C22H18N4O2S2 (P-1): theory against experiment

### Volume
| source | value | notes |
|---|---|---|
| r²SCAN+rVV10 | 9.97 Å³/atom | calculated |
| expt. | 10.63 Å³/atom | 273 K, diffraction |